## RuPt3 intermetallic (space group P4/nmm, tetragonal), external pressure of 10 GPa
PBEsol+DMFT results
calculated E_g: 0.00 eV

## Tl2Co2Ir2ZrHf (space group P-4m2, tetragonal)
PBEsol results
enthalpy of formation: -0.18 eV atom⁻¹

## Sn2S2SeTe (space group P21/m)
BEEF-vdW results
R(589 nm): 34.62 %
index of refraction at 589 nm: 3.281
589 nm extinction coefficient: 1.321
index of refraction at 193 nm: 1.395
193 nm extinction coefficient: 2.310

## RhIn3 (space group P42/mnm), at 6 GPa
r2SCAN results
relative volume variation: -5.780 %

## Pd4In3 intermetallic (space group R-3, rhombohedral), uniaxial [1-100] strain of +1.5%
PET-OMAD-S (machine-learned potential) results
volume per atom: 16.8 Å3/atom

## ZnBeSeTe (space group P3m1)
HSE06 results
volume per atom: 22.8 Å3/atom

## Mn2MoN (manganese molybdenum nitride) (space group R3m, rhombohedral)
CHGNet 0.3.0 (machine-learned potential) results
volume per atom: 11.1 Å3/atom

## Ni5Cu7 intermetallic (space group P3m1, trigonal)
MACE-MPA-0 (machine-learned potential) results
bulk modulus B: 155 GPa

## CdTiN2 (cadmium titanium nitride) (space group Pna21, orthorhombic), lattice fixed to that of ZnTiN2
HSE06 results
calculated E_g: 3.67 eV

## ZrPd2Cu intermetallic (space group I4/mmm, tetragonal), -4.5% (110) biaxial strain
PBEsol results
volume per atom: 14.5 Å3/atom

## BaMoF6 (barium molybdenum fluoride) (space group R-3, rhombohedral), strained +2.25% in shear between [11-20] and [0001]
PBEsol results
spin polarisation of the electronic states near the Fermi level: 100 %
maximum atom-resolved spin moment: 1.677 Bohr magnetons
energy relative to the unstrained structure: 0.872 meV per atom
stress in shear: 0.576 GPa

## Mn3Cu2Cd3 intermetallic (space group Immm, orthorhombic)
r2SCAN results
magnetic moment per atom: 1.52 Bohr magnetons per atom

## zinc metavanadate (ZnV2O6) (space group C2/m, monoclinic), lattice fixed to that of CdV2O6
PBEsol results
ε(0): 21.0
measured: unstrained ZnV2O6 (C2/m): static permittivity = 14.6 (polycrystal, microwave dielectric measurement)

## MgTiPt4Ga2 intermetallic (space group Amm2, orthorhombic), lattice fixed to that of MgScPt4Ga2
optPBE-vdW results
density of states within about 0.2 eV of the Fermi energy: 0.386 states/eV per atom

## WTi5ZrN7 (tungsten titanium zirconium nitride) (space group R3m, rhombohedral)
r2SCAN-L results
calculated E_g: 0.00 eV

## lanthanum aluminate (LaAlO3) (space group Pm-3m, cubic), lattice fixed to that of LaFeO3
PBEsol results
calculated E_g: 3.39 eV
measured: unstrained LaAlO3 (amorphous): band gap = 5.6 eV

## Mn5S6 (space group P-31c)
SevenNet-l3i5 (machine-learned potential) results
remark: not the ground state; without LO-TO splitting
highest optical phonon frequency at Γ: 298 1/cm

## MgCdZn4O6 (magnesium cadmium zinc oxide) (space group P3, trigonal), -3% (0001) biaxial strain
MACE-MPA-0 (machine-learned potential) results
volume per atom: 12.6 Å3/atom

## wolframite-type magnesium tungstate, +1% (001) biaxial strain
r2SCAN results
remark: doubtful
hole effective mass m_h* harmonically averaged over directions: 2.536 m₀

## Mg5Cd3Se4Te4 (space group R3m, rhombohedral)
r2SCAN results
calculated E_g: 1.20 eV

## Ca4Pd3PtZn2 intermetallic (space group C2, monoclinic)
HSE06 results
volume per atom: 21.6 Å3/atom

## chalcopyrite TlCuTe2
PET-MAD-S 1.6 (machine-learned potential) results
bulk modulus B: 45 GPa

## ZnHfO3 (space group R-3)
PBEsol results
bulk modulus B: 171 GPa

## silver indium telluride (AgInTe2) (space group Amm2, orthorhombic)
SevenNet-l3i5 (machine-learned potential) results
bulk modulus B: 34 GPa
measured: AgInTe2 (chalcopyrite, I-42d): bulk modulus = 29.6 GPa